Calculated properties

Calculations on Nb2Ni in I4/mcm with AM05 yield a volume of 15.3 Å³ per atom.
Calculations on YNi2Zn3 in P6/mmm with DFT (LDA) yield a volume of 14.3 Å³ per atom.
Calculations on Sr2Mg2CdAgSn4 in C222 with PET-MAD-S 1.6 (machine-learned potential) yield a volume of 27.2 Å³ per atom.
Calculations on CuTaSn in P6_3/mmc with DFT (r2SCAN) yield a volume of 16.8 Å³ per atom.
With DFT (r2SCAN), we obtain for Hf2VCN2 in Imm2 (remark: not the ground state; doubtful) a volume of 11.0 Å³ per atom.
Calculations on YCo3B2 in P6/mmm (20 GPa) with HSEsol yield a volume of 9.6 Å³ per atom. In the lab, YCo3B2 (P6/mmm) at ambient pressure shows a volume of 11.01 Å³/atom (diffraction).
Calculations on SrMg2AsP in P3m1 (3/3 SL) with DFT (r2SCAN) yield a volume of 24.1 Å³ per atom.
Calculations on RuNi2Ge3 in P4/mmm with HISS yield a volume of 12.6 Å³ per atom.
Calculations on BaCdAu2Zn in F222 with DFT (PBEsol) (remark: doubtful: it relaxed to a cell whose proportions differ from the given one's by over 8%) yield a volume of 23.6 Å³ per atom.
Calculations on MoWO5 in Amm2 with DFT (r2SCAN) yield a volume of 13.1 Å³ per atom.
With revTPSS, we obtain for TiAu2Zn in Fm-3m a volume of 15.8 Å³ per atom.
Calculations on CuTaO3 in C2/m with r2SCAN-L yield a volume of 13.9 Å³ per atom.
Calculations on CdSbO2F in P2_1/m ((100) biaxial strain, ε = -0.5%) with r2SCAN+D3(BJ) yield a volume of 15.2 Å³ per atom.
With SCAN, we obtain for HfHgTe2 in R-3m a volume of 37.0 Å³ per atom.
With N12, we obtain for Ta5Pt in C2/m a volume of 17.2 Å³ per atom.
Calculations on In3PAsSb in P3m1 with PET-OMAD-S (machine-learned potential) yield a volume of 29.3 Å³ per atom.